Calculated properties

compound	space group	case	lab value	theory	remark	result
yttrium hexaboride	Pm$\bar{3}$m, cubic	-	-	PBEsol	-	density of states N(E) averaged over approximately E$_F$ ± 0.2 eV 0.125 states/eV per atom
ordered Sn$_{1.5}$Ge$_{2.5}$C	Imm2, orthorhombic	+3% isotropic strain within the (001) plane	-	revPBE+D3(BJ)	doubtful: the k-mesh, or the interpolation on it, may be too coarse	density of states N(E) averaged over approximately E$_F$ ± 0.2 eV 0.196 states/eV per atom
In$_2$PtLi	Fm$\bar{3}$m, cubic	-	-	optB86b-vdW	-	density of states N(E) averaged over approximately E$_F$ ± 0.2 eV 0.246 states/eV per atom; mean Fermi speed 11.03 10⁵ m/s
MnGeO4	Cmmm	-	-	LDA	not the ground state	density of states N(E) averaged over approximately E$_F$ ± 0.2 eV 0.103 states/eV per atom; spin polarization around the Fermi energy 5.15 %; maximum site-projected spin moment 2.566 Bohr magnetons
CrB-type NiZr	-	at 5 gigapascals	-	LDA	-	density of states N(E) averaged over approximately E$_F$ ± 0.2 eV 0.701 states/eV per atom; mean Fermi speed 3.221 10⁵ m/s
WMo3N4	P-6m2	-3% uniaxial strain along [0001]	-	PBEsol	-	density of states N(E) averaged over approximately E$_F$ ± 0.2 eV 0.369 states/eV per atom; E(ε) − E(0) 20.80 meV/atom; uniaxial normal stress (compression negative) -21.76 GPa
CrVSe2Te2	P-6m2	-1.5% biaxial strain in the (0001) plane	-	rev-vdW-DF2	-	density of states N(E) averaged over approximately E$_F$ ± 0.2 eV 0.536 states/eV per atom; spin polarization around the Fermi energy -19.40 %; maximum site-projected spin moment 0.730 Bohr magnetons; E(ε) − E(0) 4.090 meV/atom; average in-plane normal stress (+ tensile, − compressive) -1.947 GPa
Cu3Au3Sn2	R-3m	-	-	r²SCAN+rVV10	-	density of states N(E) averaged over approximately E$_F$ ± 0.2 eV 0.243 states/eV per atom
WC-type tantalum(III) nitride	-	-	-	r2SCAN	-	density of states N(E) averaged over approximately E$_F$ ± 0.2 eV 0.034 states/eV per atom
tetragonal barium iron arsenide	-	-	-	PBEsol	-	density of states N(E) averaged over approximately E$_F$ ± 0.2 eV 0.618 states/eV per atom
CrMnP2S6	C2	+1% biaxial strain in the (001) plane	-	rev-vdW-DF2	doubtful: the average over energy may be far from the value at the Fermi level itself, and can even change the other way	density of states N(E) averaged over approximately E$_F$ ± 0.2 eV 0.228 states/eV per atom; spin polarization around the Fermi energy -83.16 %
iron monoxide	Fm$\bar{3}$m, cubic	+2.4% equibiaxial strain in (111), other strain components zero	FeO (Fm-3m): ordered moment 4.03 μB (for Fe, for the composition Fe₀.₉₉O, at 8 K, by neutron diffraction, on a powder)	r2SCAN	-	density of states N(E) averaged over approximately E$_F$ ± 0.2 eV 0.662 states/eV per atom; mean Fermi speed 2.971 10⁵ m/s; spin polarization around the Fermi energy -99.42 %; maximum site-projected spin moment 3.687 Bohr magnetons; E(ε) − E(0) 14.61 meV/atom; average in-plane normal stress (+ tensile, − compressive) 9.811 GPa
In$_2$ScP$_2$As	P$\bar{6}$m2, hexagonal	at 4.5 gigapascals	-	PBE	-	density of states N(E) averaged over approximately E$_F$ ± 0.2 eV 0.225 states/eV per atom
Ag$_2$RhMn	Fm$\bar{3}$m, cubic	at 3 gigapascals	-	PBE	-	density of states N(E) averaged over approximately E$_F$ ± 0.2 eV 0.433 states/eV per atom; mean Fermi speed 4.673 10⁵ m/s; spin polarization around the Fermi energy -28.74 %; maximum site-projected spin moment 4.029 Bohr magnetons
WMoO4	Cmmm	-	-	r2SCAN	-	density of states N(E) averaged over approximately E$_F$ ± 0.2 eV 0.293 states/eV per atom
Ag3Sb	Pmm2	+1.6% uniaxial strain along [100], other dimensions held	-	LDA	-	density of states N(E) averaged over approximately E$_F$ ± 0.2 eV 0.270 states/eV per atom; mean Fermi speed 9.366 10⁵ m/s; E(ε) − E(0) 2.079 meV/atom; uniaxial normal stress (compression negative) 2.076 GPa
CdSnTe$_2$	-	freestanding sheet	-	PBE	-	density of states N(E) averaged over approximately E$_F$ ± 0.2 eV 0.359 states/eV per atom
ZnPdAu$_3$Co$_3$	P4mm, tetragonal	using the Co$_3$Pt$_3$PdZn cell parameters	-	AM05	-	density of states N(E) averaged over approximately E$_F$ ± 0.2 eV 1.022 states/eV per atom; spin polarization around the Fermi energy -71.42 %; maximum site-projected spin moment 1.726 Bohr magnetons
PtGe3Se3Te	P4/mmm	-	-	BLYP	doubtful	density of states N(E) averaged over approximately E$_F$ ± 0.2 eV 0.225 states/eV per atom
rock-salt vanadium(III) nitride	-	using the TiN cell parameters	VN (Fm-3m): C11 533 GPa (film, line-focus acoustic microscopy); VN (cubic, Fm-3m): C12 121 GPa (epitaxial single-crystal film on MgO(001), 1.2 um thick, SAW velocity directional variation); unstrained VN (Fm-3m): shear modulus 159 GPa (isotropic average); unstrained VN (cubic, Fm-3m): Young's modulus 380 GPa (298 K)	PBEsol	-	density of states N(E) averaged over approximately E$_F$ ± 0.2 eV 0.956 states/eV per atom; mean Fermi speed 3.960 10⁵ m/s; Voigt–Reuss–Hill shear modulus 130.0 GPa; modulus of elasticity (Hill average) 326.9 GPa; elastic stiffness constant C$_{11}$ 420.1 GPa; elastic stiffness constant C$_{12}$ 126.1 GPa
divanadium pentoxide	I4/mmm, tetragonal	-	-	AM05	-	density of states N(E) averaged over approximately E$_F$ ± 0.2 eV 0.302 states/eV per atom
Hf2Ag	I4/mmm	-	-	PBE	-	density of states N(E) averaged over approximately E$_F$ ± 0.2 eV 0.417 states/eV per atom; mean Fermi speed 4.607 10⁵ m/s
ordered Zr$_{0.6}$Ti$_{0.4}$N	C2/m, monoclinic	-	-	rev-vdW-DF2	-	density of states N(E) averaged over approximately E$_F$ ± 0.2 eV 0.407 states/eV per atom
PbMgF$_6$	P4/mmm, tetragonal	at 6 gigapascals	-	PW91	-	density of states N(E) averaged over approximately E$_F$ ± 0.2 eV 0.291 states/eV per atom
Ge$_2$SbGaTe$_5$	P3m1, trigonal	+0.8% isotropic strain within the (0001) plane	-	rev-vdW-DF2	-	density of states N(E) averaged over approximately E$_F$ ± 0.2 eV 0.278 states/eV per atom; E(ε) − E(0) 0.662 meV/atom; average in-plane normal stress (+ tensile, − compressive) 0.514 GPa
columbium carbide	P6$_3$mc, hexagonal	using the NbN cell parameters	-	PBE	-	density of states N(E) averaged over approximately E$_F$ ± 0.2 eV 0.637 states/eV per atom; mean Fermi speed 4.544 10⁵ m/s
MoNbS$_2$Se$_2$	P$\bar{6}$m2, hexagonal	+3% equibiaxial strain in (0001), other strain components zero	-	LDA	-	density of states N(E) averaged over approximately E$_F$ ± 0.2 eV 0.528 states/eV per atom
MnP-type nickel monosilicide	Pnma, orthorhombic	-	-	PBE	-	density of states N(E) averaged over approximately E$_F$ ± 0.2 eV 0.287 states/eV per atom
MoReSe$_4$	-	freestanding sheet	-	r2SCAN	-	density of states N(E) averaged over approximately E$_F$ ± 0.2 eV 0.407 states/eV per atom
VTiO$_4$	I$\bar{4}$m2, tetragonal	-3% isotropic strain within the (110) plane	-	PBE	-	density of states N(E) averaged over approximately E$_F$ ± 0.2 eV 0.515 states/eV per atom; spin polarization around the Fermi energy 91.72 %; maximum site-projected spin moment 0.945 Bohr magnetons; E(ε) − E(0) 13.62 meV/atom; average in-plane normal stress (+ tensile, − compressive) -6.377 GPa
ZrCo$_2$Si$_2$	I4/mmm, tetragonal	+1% isotropic strain within the (001) plane	-	PBE	-	density of states N(E) averaged over approximately E$_F$ ± 0.2 eV 0.584 states/eV per atom; E(ε) − E(0) 2.699 meV/atom; average in-plane normal stress (+ tensile, − compressive) 3.118 GPa
FeNi	R$\bar{3}$m, rhombohedral	+1.5% isotropic strain within the (0001) plane	unstrained Fe0.5Ni0.5 (alloy, Fm-3m): ordered moment 2.54 μB (single crystal, for Fe, 300 K, disordered, neutron scattering)	PBEsol	-	density of states N(E) averaged over approximately E$_F$ ± 0.2 eV 0.918 states/eV per atom; mean Fermi speed 3.391 10⁵ m/s; spin polarization around the Fermi energy -56.10 %; maximum site-projected spin moment 2.466 Bohr magnetons; average in-plane normal stress (+ tensile, − compressive) 5.777 GPa